Calculated properties

* La2YAlO6 in P4/mmm, #123: GGA-PBE calculated band gap 1.89 eV
* InGaAl2Sb4 in Pmm2, #25: r²SCAN (remark: doubtful: it includes the strain energy of another functional's geometry) formation energy -0.24 eV per atom
* HfTiSe4 in I-4m2, #119: MACE-MPA-0 (machine-learned potential) lowest optical phonon at the zone centre (negative if imaginary) -118.1 cm⁻¹
* CdI2, sheet: LDA mean electron effective mass 0.47 electron masses
* HfTa2Nb2N5 in I4/mmm, #139: GGA-PBE (remark: doubtful: it includes the strain energy of another functional's geometry) formation energy -1.30 eV per atom
* ZrO2 in P42/nmc, +1% uniaxial strain along [001]: HSE06@PBE calculated band gap 6.14 eV [measured: unstrained ZrO2 (tetragonal, P42/nmc): band gap = 5.8 eV]
* ilmenite-type ZnSnO3 in R-3, +2% biaxial strain in the (0001) plane: PET-OMat-S (machine-learned potential) (remark: without LO-TO splitting) highest zone-center phonon frequency 562 cm⁻¹
* CsCl-type YZn: GGA-PBEsol volume 21.8 Å³ per atom [measured: volume = 22.90 Å³/atom (diffraction)]
* NaInBr4 in P3m1, #156, -1.5% axial strain along [11-20] at fixed cross-section: PBE+D3(BJ) energy relative to the unstrained cell 0.758 meV/atom, uniaxial stress, positive in tension -0.596 GPa
* Si4CGe3 in Amm2, #38, +1.5% uniaxial strain parallel to [100]: GFN1-xTB (tight binding) volume 19.9 Å³ per atom
* α-cristobalite GeO2 in P41212: GGA-PBE (remark: without LO-TO splitting) highest zone-center phonon frequency 893 cm⁻¹ [measured: GeO2 (rutile-type, P42/mnm): highest zone-centre phonon = 873 cm⁻¹ (300 K, micro-Raman spectroscopy)]
* ZnAl2S2Se2 in Cmm2, #35: GGA-PBEsol calculated band gap 2.06 eV
* NaCdHBr2 in Pmmm: r2SCAN+D3(BJ) mean electron effective mass 0.42 electron masses
* θ-aluminum oxide in C2/m, #12, +1% axial strain along [010] at fixed cross-section: PET-OMAD-S (machine-learned potential) (remark: without LO-TO splitting) highest zone-center phonon frequency 806 cm⁻¹ [measured: unstrained Al2O3 (corundum, R-3c): highest zone-centre phonon = 751 cm⁻¹ (ceramic, Raman backscattering)]
* Nb3Co3Ge2Si in P-62m, #189: PET-OMat-S (machine-learned potential) lowest optical phonon at the zone centre (negative if imaginary) 68.08 cm⁻¹
* PbGe3SSe3 in Pm, #6: rev-vdW-DF2 volume 24.1 Å³ per atom
* wurtzite gallium arsenide, +2.25% shear, axes [11-20] and [1-100]: GGA-PBEsol calculated band gap 0.31 eV [measured: unstrained GaAs (zincblende, F-43m): band gap = 1.4 eV]
* molybdenum disulphide (MoS2), freestanding sheet, biaxially strained in plane by +0.8%: GGA-PBEsol ionization potential 5.95 eV
* Pb2Ga2Te5 in Cm, #8: SevenNet-l3i5 (machine-learned potential) lowest optical phonon at the zone centre (negative if imaginary) -126.8 cm⁻¹
* MgSnO2 in Pmm2, #25, Pmm2-type order, 75% pairs of dissimilar atoms: r2SCAN+D3(BJ) volume 16.5 Å³ per atom
* GeZrO4 in P-4m2, #115: GGA-PBEsol volume 10.6 Å³ per atom [measured: GeZrO4 (I41/a): volume = 10.41 Å³/atom (diffraction)]
* Pt4CuAl3 in P3m1, #156: MACE-MPA-0 (machine-learned potential) formation energy -0.60 eV per atom
* CuLaScO4 in I4mm, #107: CHGNet 0.3.0 (machine-learned potential) volume 12.4 Å³ per atom
* Li2CuW2O8 in P-1, -3% uniaxial strain along [100]: GGA-PBE longest distance from Li to its first shell of neighbours 2.225 Å, mean transverse strain 0.457 %
* PbZn2SeTe2 in Imm2, #44: mBJ (remark: doubtful) hole mass (harmonic mean over directions) 0.528 m_e
* LiAuS in Fddd, +3% biaxial strain in the (100) plane: PET-OMat-S+D3(BJ) (machine-learned potential) volume 18.6 Å³ per atom [measured: unstrained LiAuS (Fddd): volume = 18.69 Å³/atom (153 K, diffraction)]
* WMoO4 in Cm, #8, 4.5 GPa: LDA volume 10.3 Å³ per atom
* GeBiInTe4, freestanding sheet, +2.4% uniaxial strain along the shortest lattice vector, other dimensions fixed: GGA-PBE mean distance to the nearest neighbour 2.923 Å, height between the outermost atoms 10.95 Å, shortest distance from Ge to its first shell of neighbours 2.844 Å, longest distance from Ge to its first shell of neighbours 2.876 Å
* CuBi in R-3m, #166, with the lattice vectors of CuIn: PBE+SOC calculated band gap 0.00 eV [measured: unstrained CuBi (NiAs type, P63/mmc): band gap = 0 eV (a metal, no gap)]
* Sr3ZrTiRuO9 in P3m1, #156, -2.4% uniaxial strain parallel to [0001]: GGA-PBEsol volume 12.4 Å³ per atom
* Ba2OsGaO6 in Fm-3m, #225: MACE-MPA-0 (machine-learned potential) (remark: not the ground state) formation energy -2.10 eV per atom
* Ba3P in P6_3/mcm, #193: MACE-MPA-0 (machine-learned potential) lowest optical phonon at the zone centre (negative if imaginary) 32.66 cm⁻¹